Computed values

Task: estimate the GGA-PBEsol result for SnCSi$_{4}$ (Cm).
Answer: volume 19.4 Å³ per atom

Task: estimate the PET-OMat-S (machine-learned potential) result for Sn4InSb3Se10 (Pm).
Answer: volume 29.0 Å³ per atom

Task: estimate the GGA-PBEsol result for L12 Fe$_{3}$Ni (Pm$\bar{3}$m).
Answer: volume 10.9 Å³ per atom

Task: estimate the GGA-PBE result for CaAl2Si2 (P-3m1).
Answer: volume 21.2 Å³ per atom
In experiments on it, the volume is 21.11 Å³/atom (diffraction).

Q: What does PET-MAD-S 1.6 (machine-learned potential) give for marcasite-type ruthenium diantimonide?
A: The volume is 21.5 Å³ per atom.
When it is measured, the volume is 21.05 Å³/atom (diffraction).

Q: What does PET-OMAD-S+D3(BJ) (machine-learned potential) give for InAlP$_{2}$ (Pmn2$_{1}$)?
A: The volume is 22.2 Å³ per atom.

Q: What does rigid-ion Morse (force field) give for ZrSnGe$_{2}$O$_{8}$ (P$\bar{1}$)?
A: The volume is 10.1 Å³ per atom.

Q: What does SevenNet-0 (machine-learned potential) give for CsPbCl$_{2}$Br (P4/mmm)?
A: The volume is 39.6 Å³ per atom.